Formula; Space group; Functional; Remark; Result; experimental value
tetragonal lithium manganese oxide (LiMnO2); I41/a; r2SCAN meta-GGA; -; "maximum atomic magnetic moment μ_max 3.21 Bohr magnetons; μ_0M_s 0.00 T; energetic preference for ferromagnetism over the lowest-lying alternative ordering -45 meV per magnetic atom"; LiMnO2 (Pmmn): ordered moment = 3.69 μB (for Mn, at 11 K, by neutron diffraction, on a powder)
tetragonal Gd-Ni-Sn compound GdNi2Sn2; P4/nmm; r2SCAN meta-GGA; -; "maximum atomic magnetic moment μ_max 7.13 Bohr magnetons; μ_0M_s 0.00 T; unsigned degree of spin polarisation at EF 0.0 %; energetic preference for ferromagnetism over the lowest-lying alternative ordering -6 meV per magnetic atom"; -
monoclinic strontium yttrium iron oxide (Sr2Y2Fe4O11); Pm; r2SCAN meta-GGA; -; "maximum atomic magnetic moment μ_max 3.70 Bohr magnetons; μ_0M_s 0.00 T; energetic preference for ferromagnetism over the lowest-lying alternative ordering -365 meV per magnetic atom"; -
cubic lithium manganese fluoride (Li2MnF4); Fd-3m; r2SCAN+U; -; "maximum atomic magnetic moment μ_max 4.06 Bohr magnetons; μ_0M_s 0.00 T; energetic preference for ferromagnetism over the lowest-lying alternative ordering -9 meV per magnetic atom"; -
CoS; Fm-3m; r2SCAN meta-GGA; -; "maximum atomic magnetic moment μ_max 0.99 Bohr magnetons; μ_0M_s 0.00 T; unsigned degree of spin polarisation at EF 0.0 %; energetic preference for ferromagnetism over the lowest-lying alternative ordering -20 meV per magnetic atom"; -
tetragonal Mn-Ga-Al compound MnGaAl; I4mm; r2SCAN meta-GGA; -; "maximum atomic magnetic moment μ_max 3.13 Bohr magnetons; μ_0M_s 0.81 T; unsigned degree of spin polarisation at EF 0.0 %; energetic preference for ferromagnetism over the lowest-lying alternative ordering 73 meV per magnetic atom"; -
tetragonal ThMnSiO; P4/nmm; r2SCAN meta-GGA; -; "maximum atomic magnetic moment μ_max 3.55 Bohr magnetons; μ_0M_s 0.00 T; unsigned degree of spin polarisation at EF 0.0 %; energetic preference for ferromagnetism over the lowest-lying alternative ordering -256 meV per magnetic atom"; -
orthorhombic rubidium vanadium selenide (RbV2Se4); Pnnm; r2SCAN+rVV10; -; "maximum atomic magnetic moment μ_max 1.37 Bohr magnetons; μ_0M_s 0.00 T; energetic preference for ferromagnetism over the lowest-lying alternative ordering -65 meV per magnetic atom"; -
tetragonal Mn5SiB2; I4/mcm; r2SCAN meta-GGA; -; "maximum atomic magnetic moment μ_max 2.39 Bohr magnetons; μ_0M_s 1.39 T; unsigned degree of spin polarisation at EF 45 %; energetic preference for ferromagnetism over the lowest-lying alternative ordering 56 meV per magnetic atom"; saturation moment per atom = 0.7664 μB (polycrystal, 5 K, SQUID magnetometry)
monoclinic radium barium cobalt oxide (Ra3BaCo4O12); Cm; r2SCAN+U; -; "maximum atomic magnetic moment μ_max 2.83 Bohr magnetons; μ_0M_s 0.09 T; energetic preference for ferromagnetism over the lowest-lying alternative ordering -24 meV per magnetic atom"; -
Ba2La3Cu4O10; I4mm; r2SCAN meta-GGA; -; "maximum atomic magnetic moment μ_max 0.45 Bohr magnetons; μ_0M_s 0.00 T; unsigned degree of spin polarisation at EF 0.0 %; energetic preference for ferromagnetism over the lowest-lying alternative ordering -36 meV per magnetic atom"; -
monoclinic vanadium tungsten oxide (VWO4); C2/m; r2SCAN+U; -; "maximum atomic magnetic moment μ_max 1.48 Bohr magnetons; μ_0M_s 0.00 T; energetic preference for ferromagnetism over the lowest-lying alternative ordering -42 meV per magnetic atom"; -
monoclinic lithium europium yttrium oxide (Li2EuYO4); P21; r2SCAN meta-GGA; the magnetic order is undecided; "maximum atomic magnetic moment μ_max 5.91 Bohr magnetons; μ_0M_s 0.65 T; energetic preference for ferromagnetism over the lowest-lying alternative ordering 0.0 meV per magnetic atom"; -
LiFeF4; C2; GGA-PBE; -; "maximum atomic magnetic moment μ_max 3.82 Bohr magnetons; μ_0M_s 0.30 T; energetic preference for ferromagnetism over the lowest-lying alternative ordering -106 meV per magnetic atom"; -
tetragonal thallium copper nickel chloride (Tl2CuNiCl6); I4/m; r2SCAN+U; -; "maximum atomic magnetic moment μ_max 1.62 Bohr magnetons; μ_0M_s 0.00 T; energetic preference for ferromagnetism over the lowest-lying alternative ordering -2 meV per magnetic atom"; -
monoclinic KCrBr2F2; C2/c; r2SCAN+U; the magnetic order is undecided; "maximum atomic magnetic moment μ_max 2.47 Bohr magnetons; μ_0M_s 0.24 T; energetic preference for ferromagnetism over the lowest-lying alternative ordering 0.0 meV per magnetic atom"; -